PBEsol predicts that monoclinic Cd3SnSSe3 (Cm) has a cell volume per atom of 22.6 Å³ per atom.

r2SCAN+D4 predicts that triclinic CH3N3O2Se (P-1) (at 8 GPa) has a cell volume per atom of 9.2 Å³ per atom.

r2SCAN gives Fr2SnH6 (P-3m1) a cell volume per atom of 19.2 Å³ per atom.

MACE-MPA-0 (machine-learned potential) gives Fe5Ir (Cmmm) (at 7.5 GPa) a cell volume per atom of 12.1 Å³ per atom.

r2SCAN+D3(BJ) gives triclinic As3SeS2Cl3 (P1) (P1 order with 33% unlike pairs) a cell volume per atom of 24.7 Å³ per atom.

vdW-DF2 gives triclinic Ga6AlBN4As4 (P1) (remark: doubtful: this method may have relaxed the cell to another structure than the given one) a cell volume per atom of 17.8 Å³ per atom.

HSE06+D3 gives triclinic HfZr2S5Te (P1) (-1% biaxial strain in the (001) plane) a cell volume per atom of 24.5 Å³ per atom.

SevenNet-l3i5 (machine-learned potential) predicts that rhombohedral AgTlO2 (R-3m) has a cell volume per atom of 17.1 Å³ per atom.

PBEsol predicts that Ga5N2PSb2 (R3m) has a cell volume per atom of 19.4 Å³ per atom.

rigid-ion Morse (force field) gives calcium metagermanate wollastonite (+2.4% biaxial strain in the (001) plane) a cell volume per atom of 14.8 Å³ per atom. Experimentally, unstrained CaGeO3 (P-1) has a volume of 14.31 Å³/atom (diffraction).

HSE06+D3 predicts that orthorhombic zirconium trisulphide (Cmcm) (+0.5% uniaxial strain along [001]) has a cell volume per atom of 21.5 Å³ per atom.

rev-vdW-DF2 predicts that SnS2 (R-3m) has a cell volume per atom of 23.5 Å³ per atom.